Relaxed structures from a DFT study of Sr on Y's site in Y3Al5O12 (Ia-3d)

They can include metastable forms and reference structures, such as a clean host or a free molecule. Learned potentials proposed many of the starting structures, and made any amorphous part.

A periodic cell (Al20O48SrY11, charge +3), relaxed in r2SCAN with forces of up to 0.21 eV/Å left:
80
Lattice="6.0052 6.0052 -6.0052 6.0052 6.0052 6.0052 6.0052 -6.0052 -6.0052" pbc="T T T"
O 11.58 0.673 -10.191
Al 10.352 0.019 -9.158
O 13.412 3.211 -8.596
O 9.32 1.21 -8.42
Al 11.915 3.163 -7.428
O 8.413 3.356 -7.227
O 7.821 -0.369 -6.575
O 11.498 1.757 -6.471
O 6.604 -4.239 -6.347
O 12.595 4.257 -6.276
Y 8.993 1.516 -6.039
Al 9.015 4.457 -5.99
Y 14.979 4.485 -5.977
Al 6.001 5.982 -5.992
Al 9.093 -1.365 -5.918
Al 11.977 6.008 -5.949
O 6.625 1.773 -5.64
O 7.789 5.593 -5.453
O 13.767 6.404 -5.394
O 10.301 -0.255 -5.307
O 8.586 -2.676 -4.896
O 14.396 2.589 -4.855
O 9.638 3.303 -4.79
Y 5.94 -2.963 -4.571
Al 6.002 2.97 -4.506
Y 12.015 3.018 -4.463
O 6.32 -0.619 -4.263
O 11.62 5.389 -4.189
O 12.443 0.665 -4.132
O 15.279 4.785 -3.748
O 9.381 7.178 -3.613
O 8.679 1.077 -3.521
O 4.777 2.394 -3.358
O 7.265 3.425 -3.376
O 13.215 8.43 -3.388
Al 7.399 0.016 -3.071
Al 9.264 8.883 -3.118
Y 4.476 0.012 -3.038
Y 10.611 0.064 -2.979
Al 9.06 2.956 -2.978
Sr 7.456 5.817 -2.994
Al 10.494 5.955 -2.96
Y 13.445 6.025 -3.004
O 4.777 -2.422 -2.658
O 10.839 2.354 -2.621
O 13.303 3.58 -2.6
O 8.234 -1.529 -2.449
O 2.687 1.311 -2.317
O 9.464 4.688 -2.342
O 6.352 0.548 -1.785
O 5.077 4.989 -1.793
O 11.636 6.62 -1.783
Y 6.171 2.813 -1.512
Al 12.05 2.986 -1.498
Y 12.059 9.031 -1.481
O 4.044 3.97 -1.347
O 9.627 8.642 -1.278
O 8.429 2.591 -1.211
O 4.221 -0.416 -0.598
O 10.174 0.295 -0.646
O 7.742 6.366 -0.597
O 11.435 4.204 -0.381
Al 9.011 7.484 -0.075
Y 2.958 1.377 0.036
Al 9.015 1.478 0.009
Y 9.025 4.5 -0.028
Al 12.001 6.013 -0.027
Al 6.082 6.056 0.179
O 6.606 4.236 0.312
O 5.349 1.805 0.365
O 11.405 10.224 0.409
O 10.213 6.371 0.567
O 9.614 2.642 1.204
Al 6.022 3.031 1.474
O 8.642 4.828 2.429
O 4.835 3.693 2.63
Al 9.007 9.001 2.827
Al 8.983 3.012 2.987
Al 7.56 6.049 3.09
O 6.401 5.412 4.248

A periodic cell (Al20O48SrY11, charge +2, atomic moments summing to 0.9 μB), relaxed in r2SCAN with forces of up to 0.25 eV/Å left:
80
Lattice="6.0052 6.0052 -6.0052 6.0052 6.0052 6.0052 6.0052 -6.0052 -6.0052" pbc="T T T"
O 11.548 0.605 -10.223
Al 10.338 -0.018 -9.162
O 13.246 2.506 -8.691
O 9.333 1.203 -8.427
Al 12.018 2.996 -7.525
O 8.392 3.358 -7.226
O 7.812 -0.341 -6.588
O 6.601 -4.225 -6.351
O 11.456 1.718 -6.421
O 12.601 4.205 -6.376
Y 14.964 4.496 -6.084
Al 6.011 0.016 -6.007
Y 9.006 1.534 -6.014
Al 9.012 4.487 -6.021
Al 5.994 5.987 -5.993
Al 11.996 5.981 -6.009
Al 9.055 -1.359 -5.911
O 6.611 1.789 -5.63
O 7.791 5.623 -5.462
O 13.764 6.399 -5.428
O 10.27 -0.279 -5.282
O 8.49 -2.648 -4.909
O 14.378 2.599 -4.855
O 9.639 3.372 -4.798
Y 5.988 -3.003 -4.5
Al 6.011 3.004 -4.5
Y 12.017 3.017 -4.511
O 6.378 -0.63 -4.236
O 11.645 5.389 -4.22
O 12.418 0.668 -4.109
O 15.261 4.773 -3.768
O 8.64 1.211 -3.607
O 9.438 7.232 -3.646
O 4.785 2.412 -3.358
O 7.251 3.537 -3.364
O 13.208 8.414 -3.401
Y 4.515 -0.015 -3.009
Al 7.519 -0.025 -3.033
Al 9.033 2.983 -3.013
Sr 7.462 5.994 -2.963
Al 10.53 6.022 -3.007
Y 13.469 6.022 -3.016
Y 10.52 0.03 -2.936
O 4.774 -2.413 -2.628
O 10.815 2.409 -2.631
O 13.29 3.585 -2.605
O 8.665 -1.217 -2.439
O 2.693 1.308 -2.327
O 9.494 4.74 -2.345
O 6.39 0.56 -1.805
O 5.044 4.967 -1.778
O 11.653 6.619 -1.784
Y 6.178 2.827 -1.516
Al 12.043 2.993 -1.499
Y 12.01 9.017 -1.505
O 4 3.954 -1.339
O 8.446 2.63 -1.207
O 9.607 8.609 -1.249
O 4.221 -0.39 -0.616
O 10.215 0.358 -0.597
O 7.741 6.328 -0.527
O 11.414 4.227 -0.394
Al 9.014 1.492 0.016
Y 9.001 4.499 0.047
Al 9.002 7.477 -0.04
Y 2.973 1.414 0.054
Al 6.056 6.038 0.23
O 5.355 1.789 0.327
O 6.579 4.221 0.334
O 11.393 10.216 0.38
O 10.222 6.363 0.588
O 9.607 2.64 1.227
Al 5.977 2.999 1.476
O 8.636 4.828 2.439
O 4.793 3.625 2.622
Al 8.999 9 2.819
Al 3.03 2.996 2.975
Al 8.991 3.013 3.007
Al 7.546 6.056 3.095
O 6.382 5.407 4.246

A periodic cell (Al40O96SrY23, charge -1), relaxed in r2SCAN:
160
Lattice="0 0 -12.0104 0 12.0104 0 12.0104 0 0" pbc="T T T"
Y 3.007 1.497 -11.991
Y 3.001 7.507 -12.004
Al 9.003 7.509 -12.008
Y 9.013 10.511 -12.003
O 5.423 1.795 -11.66
O 0.598 7.786 -11.655
O 6.611 4.221 -11.646
O 11.401 10.215 -11.634
O 1.78 11.647 -11.518
O 7.802 0.371 -11.41
O 4.221 5.637 -11.421
O 10.218 6.378 -11.406
O 9.589 2.653 -10.803
O 2.402 3.384 -10.805
O 8.393 8.636 -10.795
O 3.612 9.384 -10.804
Al 5.998 3.008 -10.511
Y 12.006 2.983 -10.505
Y 6 9.015 -10.507
Al 12.006 8.988 -10.507
O 11.53 0.644 -10.278
O 0.368 5.41 -10.222
O 6.378 6.607 -10.23
O 5.655 11.407 -10.23
O 3.483 1.27 -9.652
O 8.631 4.794 -9.614
O 2.654 7.204 -9.625
O 9.358 10.789 -9.612
O 7.211 2.402 -9.379
O 4.802 3.642 -9.375
O 10.777 8.398 -9.378
O 1.223 9.501 -9.371
Sr 1.501 0 -9.008
Al 4.515 0 -9.008
Y 7.506 0 -9.008
Al 10.498 0 -9.008
Al 3.011 3.005 -9.016
Al 8.999 3.004 -9.011
Al 1.509 6.005 -9.008
Y 4.509 6.006 -9.007
Al 7.502 6.005 -9.008
Y 10.507 6.005 -9.008
Al 3.011 9.005 -8.999
Al 8.999 9.006 -9.004
O 1.223 2.51 -8.645
O 10.777 3.613 -8.637
O 4.802 8.369 -8.64
O 7.211 9.608 -8.637
O 9.358 1.222 -8.405
O 2.654 4.806 -8.39
O 8.632 7.217 -8.401
O 3.482 10.74 -8.363
O 5.655 0.603 -7.786
O 6.378 5.404 -7.786
O 0.368 6.601 -7.793
O 11.53 11.367 -7.738
Y 6 2.995 -7.509
Al 12.006 3.023 -7.508
Al 5.998 9.003 -7.504
Y 12.006 9.028 -7.511
O 3.612 2.627 -7.212
O 8.393 3.375 -7.221
O 2.402 8.627 -7.21
O 9.589 9.358 -7.212
O 10.218 5.633 -6.61
O 4.221 6.374 -6.594
O 7.802 11.639 -6.606
O 1.78 0.363 -6.498
O 11.4 1.796 -6.381
O 0.599 4.225 -6.361
O 6.61 7.79 -6.37
O 5.423 10.215 -6.355
Al 3.007 1.5 -5.985
Y 9.013 1.499 -6.013
Y 3.001 4.504 -6.012
Al 9.003 4.502 -6.008
Al -0.001 6.007 -6.005
Al 6.005 6.004 -6.003
Al 3.005 7.507 -5.994
Y 9.005 7.503 -6.006
Y 3.007 10.514 -6.025
Al 9.015 10.507 -6
Al 6.014 12.007 -6.004
Al 12.002 12.002 -6.003
O 6.62 1.787 -5.633
O 5.403 4.215 -5.635
O 11.4 7.786 -5.638
O 0.601 10.213 -5.624
O 4.236 0.371 -5.395
O 7.791 5.633 -5.396
O 1.788 6.375 -5.393
O 10.211 11.643 -5.366
O 2.404 2.647 -4.783
O 9.609 3.372 -4.792
O 3.613 8.641 -4.783
O 8.402 9.373 -4.787
Y 0.001 2.996 -4.504
Al 6.01 3 -4.506
Y 6.007 9.009 -4.5
Al 12.008 8.997 -4.504
O 0.348 0.618 -4.201
O 11.637 5.402 -4.216
O 5.639 6.609 -4.215
O 6.381 11.405 -4.214
O 8.635 1.222 -3.604
O 3.375 4.792 -3.606
O 9.373 7.218 -3.607
O 2.634 10.796 -3.597
O 4.794 2.398 -3.375
O 7.221 3.612 -3.375
O 1.214 8.396 -3.372
O 10.791 9.597 -3.371
Al 1.493 0 -3.003
Y 4.505 0.001 -3.002
Al 7.511 0 -3.003
Y 10.504 0.001 -3.002
Al 3.003 3.002 -3.001
Al 9.007 3.004 -3.004
Y 1.501 6.005 -3.003
Al 4.505 6.005 -3.003
Y 7.506 6.005 -3.003
Al 10.507 6.005 -3.002
Al 3.003 9.008 -3.004
Al 9.007 9.006 -3.002
O 10.791 2.414 -2.634
O 1.214 3.615 -2.633
O 7.222 8.398 -2.63
O 4.794 9.613 -2.63
O 2.634 1.215 -2.407
O 9.373 4.793 -2.399
O 3.374 7.219 -2.4
O 8.635 10.789 -2.401
O 6.381 0.606 -1.791
O 5.639 5.401 -1.79
O 11.637 6.608 -1.789
O 0.348 11.393 -1.804
Y 6.007 3.002 -1.505
Al 12.008 3.014 -1.501
Y 0.001 9.015 -1.501
Al 6.01 9.01 -1.499
O 8.402 2.638 -1.218
O 3.613 3.371 -1.222
O 9.61 8.638 -1.213
O 2.404 9.364 -1.222
O 10.211 0.368 -0.639
O 1.788 5.636 -0.612
O 7.791 6.378 -0.61
O 4.236 11.64 -0.61
O 0.601 1.798 -0.381
O 11.4 4.225 -0.368
O 5.403 7.795 -0.37
O 6.62 10.223 -0.372
Al 6.014 0.004 -0.002
Al 12.002 0.009 -0.003
Al 9.015 1.504 -0.005
Al 3.005 4.504 -0.011
Y 9.006 4.508 0.001
Al -0.001 6.003 0
Al 6.005 6.007 -0.002
Al 3.007 10.511 -0.02

A periodic cell (Al40O96SrY23, charge +3), relaxed in r2SCAN:
160
Lattice="0 0 -12.0104 0 12.0104 0 12.0104 0 0" pbc="T T T"
Al 11.995 11.999 -12.007
O 6.584 4.216 -11.664
O 0.595 7.772 -11.656
O 5.27 1.799 -11.629
O 11.414 10.224 -11.639
O 7.723 0.397 -11.431
O 4.212 5.628 -11.414
O 10.216 6.368 -11.421
O 1.825 11.704 -11.426
O 2.459 3.292 -10.886
O 8.358 8.599 -10.894
O 9.579 2.642 -10.826
O 3.615 9.375 -10.806
Y 11.951 2.984 -10.553
Al 5.942 3.025 -10.536
Y 5.979 8.99 -10.545
Al 12.008 8.993 -10.527
O 11.548 0.623 -10.242
O 0.384 5.372 -10.242
O 6.386 6.629 -10.237
O 5.54 11.46 -10.204
O 9.268 10.773 -9.788
O 8.633 4.827 -9.612
O 2.659 7.203 -9.624
O 7.189 2.42 -9.431
O 4.754 3.647 -9.36
O 10.771 8.418 -9.382
O 1.229 9.514 -9.38
Al 8.981 8.991 -9.232
Al 10.344 12 -9.189
Y 7.476 0.015 -9.074
Al 8.988 3.015 -9.056
Al 2.915 3.217 -9.15
Al 1.506 6.011 -9.041
Y 4.541 6.037 -9.015
Y 10.512 5.988 -9.048
Al 7.523 6.059 -9.01
Al 3.029 8.989 -9.03
Sr 1.444 11.99 -8.963
O 3.532 1.435 -8.751
Al 4.591 11.889 -8.8
O 1.23 2.56 -8.703
O 10.759 3.591 -8.661
O 4.825 8.393 -8.648
O 7.28 9.602 -8.641
O 9.321 1.203 -8.464
O 2.648 4.821 -8.372
O 8.67 7.309 -8.382
O 3.419 10.721 -8.346
O 6.407 5.414 -7.801
O 0.37 6.568 -7.811
O 11.053 11.001 -7.785
O 5.766 0.558 -7.731
O 3.644 2.219 -7.457
Y 6.11 3.013 -7.542
Al 11.997 3.01 -7.546
Y 0.153 8.826 -7.532
Al 6.05 8.987 -7.517
O 8.39 3.355 -7.256
O 10.037 9.975 -7.335
O 2.421 8.592 -7.223
O 10.202 5.612 -6.643
O 4.22 6.365 -6.619
O 7.848 11.649 -6.567
O 1.707 0.279 -6.513
O 11.45 1.711 -6.458
O 0.579 4.208 -6.387
O 6.629 7.764 -6.379
O 5.442 10.199 -6.385
Al 2.946 1.359 -5.953
Y 9.001 1.519 -6.021
Al 9.002 4.475 -6.037
Y 2.944 4.568 -6.002
Al 5.987 5.984 -6.026
Al 11.971 5.975 -6.013
Y 8.954 7.403 -5.977
Al 3.024 7.488 -5.995
Y 3.012 10.441 -5.996
Al 6.065 11.986 -5.979
Al 9.071 10.628 -5.893
Al 0.018 0.008 -5.795
O 5.318 4.158 -5.724
O 11.345 7.773 -5.676
O 0.547 10.199 -5.678
O 6.629 1.793 -5.647
O 4.226 0.31 -5.42
O 7.78 5.591 -5.417
O 1.771 6.373 -5.428
O 10.262 11.732 -5.277
O 2.452 2.654 -4.919
O 8.487 9.334 -4.913
O 9.625 3.359 -4.828
O 3.62 8.617 -4.789
Al 5.981 3 -4.538
Y 11.968 3.013 -4.525
Y 5.985 8.984 -4.519
Al 11.971 8.981 -4.524
O 11.621 5.396 -4.239
O 5.628 6.576 -4.247
O 6.391 11.384 -4.221
O 0.387 0.656 -4.144
O 3.352 4.804 -3.674
O 8.612 1.236 -3.616
O 9.355 7.204 -3.636
O 2.613 10.775 -3.625
O 4.775 2.389 -3.415
O 7.192 3.624 -3.411
O 1.198 8.387 -3.406
O 10.785 9.615 -3.392
Al 3.018 3.026 -3.08
Al 7.493 0.023 -3.005
Al 8.978 3.007 -3.022
Y 1.481 6.011 -3.003
Al 4.486 6.003 -3.023
Y 7.483 5.985 -2.999
Al 10.489 5.994 -3.017
Al 2.987 8.994 -3.001
Al 9.024 8.996 -3.033
Al 1.501 11.975 -2.977
Y 4.514 11.972 -3.035
Y 10.49 0.052 -2.939
O 10.765 2.414 -2.654
O 1.209 3.577 -2.703
O 7.223 8.431 -2.677
O 4.777 9.604 -2.656
O 2.64 1.22 -2.48
O 9.356 4.781 -2.423
O 3.354 7.212 -2.41
O 8.626 10.796 -2.448
O 6.346 0.624 -1.799
O 5.609 5.396 -1.806
O 11.624 6.602 -1.808
O 0.364 11.396 -1.77
Y 5.992 3.007 -1.533
Al 11.993 3.015 -1.542
Al 5.997 9.013 -1.525
Y 12.005 9.004 -1.516
O 3.597 3.403 -1.311
O 9.615 8.634 -1.259
O 8.367 2.641 -1.242
O 2.384 9.376 -1.219
O 7.78 6.358 -0.651
O 4.19 11.644 -0.663
O 10.179 0.363 -0.61
O 1.779 5.616 -0.631
O 0.57 1.781 -0.416
O 11.397 4.217 -0.395
O 5.4 7.791 -0.392
O 6.564 10.243 -0.375
Y 2.929 1.498 -0.259
Al 3.024 4.504 -0.065
Al 9.011 7.479 -0.075
Y 8.936 10.507 -0.097
Al 5.943 0.027 -0.015
Al 8.958 1.508 -0.025
Y 8.986 4.502 -0.033
Al 5.994 6.002 -0.024
Al 12.003 5.996 -0.026
Y 2.989 7.502 -0.018
Al 2.995 10.513 -0.002

A periodic cell (Al20O48SrY11, charge +3), relaxed in HSE06 with forces of up to 0.18 eV/Å left:
80
Lattice="6.0052 6.0052 -6.0052 6.0052 6.0052 6.0052 6.0052 -6.0052 -6.0052" pbc="T T T"
O 11.56 0.592 -10.239
Al 10.346 -0.004 -9.177
O 13.258 2.599 -8.731
O 9.322 1.202 -8.444
Al 12.013 3.023 -7.541
O 8.393 3.362 -7.22
O 7.867 -0.371 -6.55
O 6.613 -4.234 -6.39
O 11.476 1.727 -6.439
O 12.564 4.234 -6.359
Y 14.899 4.585 -6.068
Al 6.079 -0.028 -5.969
Y 9.002 1.529 -6
Al 9.015 4.496 -6.009
Al 11.929 6.01 -5.994
Al 17.992 5.984 -5.995
Al 9.118 -1.375 -5.917
O 6.634 1.785 -5.631
O 7.847 5.688 -5.417
O 13.74 6.4 -5.425
O 10.278 -0.267 -5.258
O 8.59 -2.736 -4.953
O 14.457 2.638 -4.991
O 9.643 3.37 -4.808
Y 5.927 -3.043 -4.529
Al 5.996 2.995 -4.52
Y 11.957 3.012 -4.529
O 6.417 -0.642 -4.204
O 11.559 5.459 -4.183
O 12.426 0.689 -4.127
O 15.268 4.789 -3.801
O 8.66 1.227 -3.595
O 4.77 2.413 -3.38
O 7.219 3.54 -3.373
O 13.186 8.417 -3.415
Al 8.954 -2.775 -3.161
Y 4.532 -0.053 -3.042
Al 7.514 0.04 -3.01
Al 9.018 3.002 -3.012
Y 13.492 6.034 -3.037
Y 10.542 0.096 -2.918
Sr 7.457 5.996 -2.945
Al 10.601 5.884 -2.779
O 13.294 3.571 -2.677
O 9.553 7.451 -2.746
O 4.762 -2.417 -2.65
O 10.821 2.417 -2.641
O 8.666 -1.166 -2.388
O 2.683 1.301 -2.435
O 9.42 4.727 -2.334
O 6.36 0.589 -1.791
O 5.03 4.977 -1.787
O 11.783 6.554 -1.716
Y 6.159 2.837 -1.519
Al 12.051 3.005 -1.522
O 9.657 8.202 -1.491
Y 12.126 9.026 -1.513
O 4.042 3.988 -1.36
O 8.409 2.61 -1.208
O 4.186 -0.373 -0.665
O 10.196 0.363 -0.594
O 7.72 6.269 -0.516
O 11.454 4.197 -0.369
Y 2.9 1.421 -0.221
Al 8.997 1.5 0.015
Y 9.01 4.445 0.006
Al 8.973 7.344 0.006
Al 6.043 6.025 0.23
O 6.541 4.198 0.336
O 11.354 10.175 0.312
O 5.244 1.793 0.365
O 10.236 6.312 0.603
O 9.602 2.632 1.216
Al 5.921 3.01 1.492
O 8.637 4.813 2.411
O 4.771 3.673 2.674
Al 9.01 9.01 2.729
Al 8.988 3.009 2.991
Al 7.537 6.021 3.047
O 6.412 5.416 4.253

A periodic cell (Al20O48SrY11, charge +1), relaxed in HSE06 with forces of up to 0.13 eV/Å left:
80
Lattice="6.0052 6.0052 -6.0052 6.0052 6.0052 6.0052 6.0052 -6.0052 -6.0052" pbc="T T T"
O 11.551 0.598 -10.227
Al 10.343 -0.02 -9.177
O 13.245 2.519 -8.698
O 9.328 1.194 -8.444
Al 12.025 2.998 -7.526
O 8.399 3.345 -7.224
O 7.83 -0.336 -6.581
O 11.467 1.728 -6.408
O 12.601 4.205 -6.37
O 6.604 -4.233 -6.343
Y 14.963 4.495 -6.083
Al 6.016 0.001 -6.002
Y 9.001 1.537 -6.001
Al 9.016 4.48 -6.025
Al 5.995 5.979 -5.989
Al 11.995 5.983 -6.001
Al 9.069 -1.361 -5.91
O 6.608 1.786 -5.645
O 7.8 5.612 -5.465
O 13.766 6.394 -5.422
O 10.274 -0.27 -5.285
O 8.503 -2.653 -4.923
O 14.373 2.598 -4.856
O 9.646 3.363 -4.807
Y 5.979 -3.01 -4.504
Al 6.006 2.993 -4.506
Y 12 3.022 -4.497
O 6.379 -0.616 -4.216
O 11.638 5.388 -4.216
O 12.425 0.666 -4.101
O 15.254 4.772 -3.767
O 8.655 1.216 -3.6
O 9.444 7.239 -3.646
O 4.775 2.411 -3.361
O 7.238 3.516 -3.367
O 13.201 8.417 -3.394
Al 14.993 2.988 -3.194
Y 4.518 -0.016 -3.008
Al 7.528 -0.011 -3.027
Al 9.042 3.007 -3.003
Sr 7.483 5.998 -2.962
Al 10.499 5.992 -2.992
Y 13.452 6.026 -3.014
Y 10.521 0.039 -2.932
O 4.775 -2.418 -2.63
O 10.828 2.396 -2.627
O 13.284 3.582 -2.605
O 8.668 -1.211 -2.43
O 2.695 1.306 -2.323
O 9.458 4.738 -2.346
O 6.387 0.568 -1.801
O 5.024 4.952 -1.789
O 11.651 6.6 -1.787
Y 6.177 2.832 -1.519
Al 12.04 2.995 -1.484
Y 12.005 9.007 -1.507
O 4.028 3.981 -1.338
O 8.43 2.615 -1.203
O 9.606 8.614 -1.237
O 4.221 -0.386 -0.615
O 10.205 0.351 -0.596
O 7.749 6.326 -0.512
O 11.444 4.211 -0.353
Al 9.013 1.492 0.024
Y 9.044 4.499 -0.023
Al 9.006 7.474 -0.036
Y 2.97 1.401 0.083
Al 6.071 6.044 0.243
O 5.354 1.795 0.324
O 6.573 4.221 0.334
O 11.394 10.205 0.371
O 10.224 6.364 0.597
O 9.6 2.658 1.214
Al 5.972 3.004 1.482
O 8.643 4.837 2.445
O 4.8 3.631 2.635
Al 3.037 2.993 2.978
Al 8.987 3.013 2.996
Al 7.547 6.051 3.106
O 6.38 5.402 4.247

A periodic cell (Al20O48SrY11, charge -1), relaxed in HSE06 with forces of up to 0.12 eV/Å left:
80
Lattice="6.0052 6.0052 -6.0052 6.0052 6.0052 6.0052 6.0052 -6.0052 -6.0052" pbc="T T T"
O 11.542 0.642 -10.274
Al 10.502 -0.001 -9.011
O 13.232 2.504 -8.651
O 9.36 1.216 -8.413
Al 12.013 3.024 -7.511
O 8.404 3.355 -7.227
O 7.807 -0.367 -6.615
O 6.607 -4.207 -6.38
O 11.407 1.8 -6.381
O 12.618 4.22 -6.362
Al 9.018 -1.503 -6.014
Al 6.013 -0.006 -6.007
Y 9.01 1.496 -6.008
Al 9.009 4.504 -6.031
Y 15.017 4.505 -6.008
O 6.611 1.784 -5.653
O 7.788 5.641 -5.51
O 10.214 -0.364 -5.384
O 13.812 6.373 -5.403
O 8.411 -2.63 -4.804
O 14.409 2.647 -4.788
O 9.615 3.374 -4.808
Y 6.005 -3.025 -4.502
Al 6.007 2.98 -4.504
Y 12.011 3.003 -4.501
O 6.376 -0.595 -4.214
O 12.363 0.612 -4.207
O 11.661 5.406 -4.223
O 8.66 1.2 -3.618
O 15.365 4.788 -3.604
O 9.48 7.267 -3.649
O 4.782 2.392 -3.372
O 7.228 3.501 -3.366
O 13.214 8.401 -3.374
Y 4.503 -0.002 -3.006
Al 7.517 0 -3.006
Y 10.513 -0.001 -3.004
Al 9.018 3 -2.998
Al 15.007 3.001 -2.999
Sr 7.509 6.006 -3.008
Al 10.52 6.004 -3.006
Y 13.512 6.004 -3.005
O 4.783 -2.396 -2.639
O 10.808 2.378 -2.641
O 13.214 3.608 -2.637
O 8.659 -1.202 -2.394
O 2.634 1.207 -2.41
O 9.479 4.741 -2.361
O 6.375 0.594 -1.798
O 11.66 6.604 -1.789
O 5.537 5.362 -1.742
Y 6.004 3.024 -1.514
Al 12.003 3.008 -1.502
Y 12.008 9.008 -1.508
O 8.409 2.631 -1.207
O 3.589 3.345 -1.211
O 9.614 8.633 -1.204
O 4.229 -0.369 -0.612
O 10.213 0.363 -0.627
O 7.79 6.365 -0.501
O 11.426 4.212 -0.346
Al 6.013 0.005 -0.005
Al 12.003 0.007 -0.005
Y 3.003 1.49 0.019
Al 9.018 1.503 0.003
Y 9.014 4.511 -0.023
Al 6 5.996 -0.001
Al 9.009 7.505 0.019
O 5.421 1.793 0.338
O 6.608 4.205 0.368
O 11.408 10.208 0.371
O 10.234 6.372 0.606
O 9.595 2.659 1.206
Al 5.998 2.995 1.495
O 8.639 4.796 2.404
O 4.803 3.626 2.634
Al 3.013 3.003 2.992
Al 9.002 3.004 2.994
Al 7.499 6.004 3.001
O 6.357 5.391 4.201

A periodic cell (Al20O48SrY11, net moment 1 μB), relaxed in HSE06:
80
Lattice="6.0052 6.0052 -6.0052 6.0052 6.0052 6.0052 6.0052 -6.0052 -6.0052" pbc="T T T"
O 11.559 0.641 -10.261
Al 10.419 0.04 -9.116
O 13.237 2.506 -8.658
O 9.341 1.22 -8.422
Al 12.017 3.018 -7.511
O 8.405 3.359 -7.227
O 7.81 -0.36 -6.612
O 6.61 -4.21 -6.371
O 11.433 1.778 -6.382
O 12.618 4.215 -6.362
Al 9.024 -1.485 -6.014
Al 6.012 -0.001 -6.01
Y 9.004 1.51 -6.008
Al 9.018 4.504 -6.031
Y 15.006 4.495 -6.026
Al 12.018 5.99 -5.999
O 6.615 1.785 -5.654
O 7.805 5.651 -5.504
O 10.244 -0.352 -5.421
O 13.808 6.369 -5.401
O 8.427 -2.628 -4.823
O 14.407 2.634 -4.794
O 9.622 3.374 -4.807
Y 6.013 -2.999 -4.504
Al 6.012 2.987 -4.509
Y 12.014 3.013 -4.496
O 6.376 -0.599 -4.217
O 12.377 0.62 -4.168
O 11.656 5.39 -4.216
O 9.474 7.261 -3.654
O 8.664 1.199 -3.627
O 15.345 4.787 -3.644
O 4.795 2.385 -3.373
O 7.229 3.513 -3.361
O 13.21 8.414 -3.38
Y 4.506 -0.012 -3.014
Al 7.524 -0.008 -3.018
Y 10.513 0.012 -2.967
Al 9.03 3.004 -3.005
Sr 7.53 6.016 -3.013
Al 10.518 6 -3.002
Y 13.484 6.005 -3.001
O 4.781 -2.402 -2.636
O 10.814 2.38 -2.638
O 13.232 3.603 -2.628
O 8.663 -1.202 -2.397
O 2.653 1.227 -2.381
O 9.478 4.739 -2.356
O 6.388 0.585 -1.798
O 5.429 5.327 -1.755
O 11.657 6.608 -1.791
Y 6.074 2.889 -1.515
Al 12.012 3.006 -1.498
Y 12.008 9.008 -1.508
O 8.417 2.613 -1.213
O 3.672 3.43 -1.244
O 9.61 8.626 -1.215
O 4.237 -0.37 -0.615
O 10.219 0.357 -0.613
O 7.766 6.354 -0.513
O 11.428 4.215 -0.353
Al 0.008 -0.001 -0.009
Y 3.014 1.494 0.01
Al 9.019 1.494 0.008
Y 9.028 4.501 -0.027
Al 9.004 7.499 0.007
Al 6.035 6.025 0.112
O 6.587 4.206 0.334
O 5.419 1.775 0.354
O 11.411 10.214 0.372
O 10.226 6.368 0.596
O 9.6 2.652 1.208
Al 5.991 3.004 1.49
O 8.636 4.807 2.406
O 4.801 3.637 2.631
Al 3.018 3.007 2.987
Al 8.993 3.016 2.992
Al 7.516 6.015 3.036
Al 9.016 9.007 2.983
O 6.366 5.393 4.215

A periodic cell (Al20O48SrY11, net moment 1 μB), relaxed in HSE06:
80
Lattice="6.0052 6.0052 -6.0052 6.0052 6.0052 6.0052 6.0052 -6.0052 -6.0052" pbc="T T T"
O 11.546 0.645 -10.273
Al 10.503 0.002 -9.013
O 13.247 2.492 -8.66
O 9.365 1.214 -8.408
Al 12.013 3.014 -7.515
O 8.4 3.357 -7.224
O 7.814 -0.371 -6.601
O 6.602 -4.216 -6.397
O 11.409 1.792 -6.387
O 12.622 4.217 -6.377
Al 9.022 -1.511 -6.001
Al 6.024 -0.01 -5.994
Y 9.018 1.5 -6.008
Al 9.007 4.503 -6.025
Y 15.017 4.509 -5.996
O 6.613 1.784 -5.652
O 7.793 5.655 -5.493
O 10.216 -0.373 -5.366
O 13.803 6.377 -5.407
O 8.421 -2.669 -4.803
O 14.409 2.648 -4.79
O 9.613 3.381 -4.802
Y 5.987 -3.027 -4.51
Al 6.001 2.981 -4.506
Y 12.022 2.988 -4.519
O 6.382 -0.596 -4.208
O 12.359 0.611 -4.203
O 11.683 5.374 -4.224
O 9.573 7.256 -3.665
O 8.653 1.218 -3.621
O 15.371 4.793 -3.618
O 4.777 2.39 -3.375
O 7.214 3.511 -3.362
O 13.216 8.4 -3.367
Al 8.966 -2.894 -2.979
Y 4.505 -0.009 -3.017
Al 7.507 0.031 -3.005
Y 10.51 0.051 -2.994
Al 9.003 3 -3.007
Al 15.01 3.009 -3.016
Al 10.602 5.899 -2.963
Sr 7.485 6 -2.983
Y 13.541 6.008 -3.004
O 4.789 -2.402 -2.644
O 10.804 2.389 -2.648
O 13.218 3.609 -2.642
O 8.657 -1.164 -2.395
O 2.624 1.204 -2.416
O 9.46 4.752 -2.369
O 6.366 0.614 -1.791
O 11.681 6.594 -1.784
O 5.544 5.359 -1.747
Y 5.999 3.011 -1.511
Al 12.006 3.009 -1.51
Y 12.017 9.001 -1.497
O 8.408 2.639 -1.21
O 3.592 3.361 -1.227
O 9.585 8.638 -1.219
O 4.22 -0.37 -0.621
O 10.212 0.366 -0.625
O 7.784 6.359 -0.498
O 11.423 4.211 -0.356
Y 2.958 1.49 -0.111
Al 6.008 -0.011 -0.012
Al 11.995 0 0
Al 9.013 1.506 -0.001
Y 9.005 4.509 -0.001
Al 5.994 5.991 0.005
Al 9.004 7.505 0.016
O 5.368 1.763 0.384
O 6.592 4.191 0.375
O 11.403 10.209 0.368
O 10.236 6.374 0.598
O 9.594 2.652 1.208
Al 6.002 2.977 1.499
O 8.64 4.792 2.399
O 4.763 3.533 2.634
Al 9.005 3.002 2.999
Al 7.493 5.989 2.993
O 6.346 5.372 4.191
